Calculated properties

Formula	Symmetry	System	Functional	Remark	Result	lab value
L21 TaCo2Al	-	-	OFR2	-	mean density of states in a window of roughly ±0.2 eV centred on E_F 0.227 states/eV per atom; avg. Fermi velocity v_F 4.381 10⁵ m/s; electron spin polarization in an energy window around E_F 99.93 %; largest atomic spin magnetic moment 1.048 μB	ordered moment = 0.75 μB (for Co)
α-molybdenum monoboride	-	pressurized to 6 GPa	r²SCAN+SOC	-	mean density of states in a window of roughly ±0.2 eV centred on E_F 0.304 states/eV per atom	-
HfFeRhIn	F-43m	lattice parameters set to HfFeRhAl values	r2SCAN	-	mean density of states in a window of roughly ±0.2 eV centred on E_F 0.123 states/eV per atom; Voigt–Reuss–Hill shear modulus 134.2 GPa; aggregate Young's modulus Y (VRH) 347.9 GPa; elastic stiffness constant C11 431.7 GPa; elastic stiffness constant C12 209.8 GPa; elastic stiffness constant C44 152.4 GPa	-
Ca4CdSn2	R-3m	lattice parameters set to Ca4ZnSn2 values	LDA	-	mean density of states in a window of roughly ±0.2 eV centred on E_F 0.197 states/eV per atom	-
VNb3C2N2	P3m1	-	r²SCAN+rVV10	-	mean density of states in a window of roughly ±0.2 eV centred on E_F 0.589 states/eV per atom	-
Ti3AuIn2	P4/mmm	under biaxial strain of -3% in the (001) plane	optB88-vdW	-	mean density of states in a window of roughly ±0.2 eV centred on E_F 1.002 states/eV per atom	-
NbWMo2	Fm-3m	-	PBEsol	-	mean density of states in a window of roughly ±0.2 eV centred on E_F 0.491 states/eV per atom; avg. Fermi velocity v_F 6.966 10⁵ m/s	-
Hf2Pt3Cu3	Pmmm	at 6 GPa	HSE06	-	mean density of states in a window of roughly ±0.2 eV centred on E_F 0.408 states/eV per atom	-
BaAg2VTeS2Se	P1	-	PBEsol	-	mean density of states in a window of roughly ±0.2 eV centred on E_F 0.429 states/eV per atom; electron spin polarization in an energy window around E_F 99.94 %; largest atomic spin magnetic moment 1.015 μB	-
Cd2CoPtN	P4/mmm	-	r2SCAN	-	mean density of states in a window of roughly ±0.2 eV centred on E_F 0.399 states/eV per atom; elastic stiffness constant C11 168.9 GPa; elastic stiffness constant C12 76.84 GPa; elastic stiffness constant C13 97.94 GPa; elastic stiffness constant C33 428.9 GPa; elastic stiffness constant C44 36.15 GPa	-
La2Ni3MnGa4	P-4m2	-	r2SCAN	-	mean density of states in a window of roughly ±0.2 eV centred on E_F 0.725 states/eV per atom; electron spin polarization in an energy window around E_F 10.42 %; Voigt–Reuss–Hill shear modulus 26.18 GPa; aggregate Young's modulus Y (VRH) 71.93 GPa; elastic stiffness constant C11 139.4 GPa; elastic stiffness constant C12 55.95 GPa	-
Ti2ZnN MAX phase	-	-	r²SCAN+rVV10	-	mean density of states in a window of roughly ±0.2 eV centred on E_F 0.492 states/eV per atom	-
GdCoPbSi2	Aem2	-	BEEF-vdW	-	mean density of states in a window of roughly ±0.2 eV centred on E_F 0.461 states/eV per atom; electron spin polarization in an energy window around E_F -9.73 %; largest atomic spin magnetic moment 6.712 μB	-
Co7Ni2Cu	P3m1	at 12 GPa	PBEsol	-	mean density of states in a window of roughly ±0.2 eV centred on E_F 0.845 states/eV per atom; electron spin polarization in an energy window around E_F -61.78 %; largest atomic spin magnetic moment 1.549 μB	-
Ta2Co	I4/mcm	-1.5% uniaxial deformation along [110]	mTASK	doubtful: the average over energy may be far from the value at the Fermi level itself, and can even change the other way	mean density of states in a window of roughly ±0.2 eV centred on E_F 0.780 states/eV per atom	-
ZnInGeAs3	Cm	under biaxial strain of -3% in the (001) plane	optB88-vdW	-	mean density of states in a window of roughly ±0.2 eV centred on E_F 0.025 states/eV per atom	-